Calculated properties

SevenNet-l3i5 (machine-learned potential) predicts that Ba3HfNb2O9 [P4/mmm, no. 123] has a Voigt–Reuss–Hill shear modulus of 80.24 GPa, a VRH-averaged elastic modulus E of 206.6 GPa, a Poisson's ratio from the Hill-averaged bulk and shear moduli of 0.288, a longitudinal sound speed in the polycrystalline material of 6.197 km/s, a vt (polycrystal) of 3.384 km/s and a Debye temperature from elastic wave velocities of 460.3 K.

GGA-PBEsol gives Sr3Ru2O7 [I4/mmm] (-2.4% uniaxial strain along [001]) a calculated E_gap of 0.00 eV.

r²SCAN+rVV10 gives MgAu [R-3m, no. 166] (remark: doubtful: it includes the strain energy of another functional's geometry) a ΔHf of -0.35 eV atom⁻¹.

GGA-PBEsol predicts that an ultrathin sheet of HfSiTe (remark: without LO-TO splitting) has a highest phonon wavenumber at q = 0 (without LO–TO splitting) of 319 cm^-1.

PET-OMAD-S (machine-learned potential) predicts that ordered Ge0.25Si0.75 [Cm, no. 8] (-3% biaxial strain in the (001) plane) has a cell volume per atom of 19.7 Å3/atom.

GFN1-xTB (tight binding) predicts that ordered W0.25Mo0.75S1.25Se0.75 [Cm, no. 8] (+1.5% biaxial strain in the (100) plane, other dimensions held) (remark: doubtful: it relaxed to a cell whose proportions differ from the given one's by over 8%) has a strain-induced change in total energy of 4.656 meV per atom and a half-trace of the in-plane stress tensor (compression negative) of 2.655 GPa.

PET-OMat-S (machine-learned potential) gives IrCu [R-3m, no. 166] a ΔHf of 0.09 eV atom⁻¹.

SCAN predicts that ordered In0.5Ga0.5Te [P4/ncc, no. 130] (remark: doubtful: it includes the strain energy of another functional's geometry) has a ΔHf of -0.28 eV atom⁻¹.

r²SCAN gives WAl4 [Cm, no. 8] (+1% uniaxial strain along [001]) a cell volume per atom of 15.9 Å3/atom.

GGA-PBE predicts that Ga5AlSbAs5 [Pm, no. 6] has a ΔHf of -0.31 eV atom⁻¹.

Measurements on Ta5N6 (P63/mcm) find a volume of 10.92 Å³/atom (diffraction). PET-OMat-S (machine-learned potential) gives Ta5N6 [P6_3/mcm, no. 193] a cell volume per atom of 11.2 Å3/atom.

PBE+D3(BJ) gives TaSn2S3Se3 [P3m1, no. 156] (at 1 GPa) a lattice constant a of 3.612 Å, a c-axis lattice parameter of 17.46 Å, a ρ_calc of 6.325 g/cc, an average nearest-neighbor distance of 2.596 Å, a shortest center-to-vertex distance in the Ta coordination polyhedron of 2.621 Å and a distance from Ta to its farthest first-shell neighbor of 2.623 Å.

GGA-PBEsol gives Ge3N4 [I-43d] (remark: doubtful) an energy relative to the Fd-3m phase of -9.32 meV per atom.

GGA-PBEsol gives RuAl3 [R-3m, no. 166] a ΔHf of -0.23 eV atom⁻¹.

SevenNet-0 (machine-learned potential) gives Ca3AsPO8 [R3m, no. 160] a ΔHf of -2.57 eV atom⁻¹.

GGA-PBE predicts that perovskite LaScO3 (+2.4% biaxial strain in the (001) plane) has a distance from La to its farthest first-shell neighbor of 2.965 Å and a (001) out-of-plane strain of -1.907 %.

GGA-PBEsol gives Si2CGe [Pmn2_1, no. 31] a N(E) within ~0.2 eV of EF of 0.173 states/eV per atom.

PBEsol+U predicts that rhodochrosite (MnCO3) (-1.5% biaxial strain in the (10-10) plane) has a magnetic moment of 0.00 μB per atom.

r²SCAN gives Ga2AlAsSb2 [Imm2, no. 44] (-2% biaxial strain in the (001) plane) a distance from Ga to its farthest first-shell neighbor of 2.613 Å and a (001) out-of-plane strain of 1.796 %.

GGA-PBEsol gives ordered Ba0.5Sr0.5TiO3 [Fm-3m, no. 225] (-0.75% biaxial strain in the (111) plane) a cell volume per atom of 12.1 Å3/atom.

GGA-PBE gives Sn4SSeTe2 [C2/m] a ΔHf of -0.34 eV atom⁻¹.

HSE06@PBE gives Ga2AlP3 [P3m1, no. 156] a calculated minimum direct band gap of 2.838 eV.

GGA-PBEsol gives CaMg2Bi2 [P-3m1, no. 164] (+1% uniaxial strain along [1-100], other dimensions held) (remark: without LO-TO splitting) a highest phonon wavenumber at q = 0 (without LO–TO splitting) of 231 cm^-1.

LDA (VWN) gives MnFe3 [P2/m, no. 10] (+1.12% shear strain between [001] and [010]) a N(E) within ~0.2 eV of EF of 1.173 states/eV per atom, an average vF of 2.577 10⁵ m/s, a DOS spin polarization near EF of 36.80 % and a maximum site-projected spin moment of 2.064 μB.

GGA-PBEsol predicts that In2BSb3 [P-3m1, no. 164] (+2% biaxial strain in the (11-20) plane, other dimensions held) has a calculated E_gap of 0.00 eV.

r²SCAN gives Ag2CuAl [Cm, no. 8] (Cm order with 50% unlike pairs) a N(E) within ~0.4 eV of EF of 0.251 states/eV per atom.

GGA-PBE gives ordered Cd0.5Hg0.5S0.5Te0.5 [P3m1, no. 156] a lowest Γ-point phonon frequency excluding acoustic modes (imaginary reported as negative) of 22.63 cm^-1.

LDA gives PbCdH4 [P4/mmm, no. 123] a lowest Γ-point phonon frequency excluding acoustic modes (imaginary reported as negative) of -723.2 cm^-1.

MACE-MPA-0 (machine-learned potential) predicts that SnSi3C4 [P-43m] (-1% biaxial strain in the (111) plane) has a strain-induced change in total energy of 3.169 meV per atom and a half-trace of the in-plane stress tensor (compression negative) of -4.383 GPa.

r²SCAN gives Cs2KInI6 [Fm-3m, no. 225] a lattice constant a of 12.50 Å, a ρ_calc of 4.019 g/cc and an average nearest-neighbor distance of 3.260 Å.

PBE+D3(BJ) predicts that Al4N3As [P3m1] (remark: doubtful: the cell may not be fully relaxed) has a cell volume per atom of 18.9 Å3/atom.

LDA gives In4C2Ge [R3m, no. 160] a N(E) within ~0.2 eV of EF of 0.307 states/eV per atom.